rev-vdW-DF2 run on rock-salt ScN [Fm-3m] finished: cell volume per atom = 11 Å³ per atom; vs measured: volume 11.46 Å³/atom (diffraction)
CHGNet 0.3.0+D3(BJ) (machine-learned potential) run on B1 lithium chloride, under 12 GPa pressure finished: cell volume per atom = 13 Å³ per atom; vs measured: LiCl (Fm-3m) at ambient pressure: volume 17.00 Å³/atom (diffraction)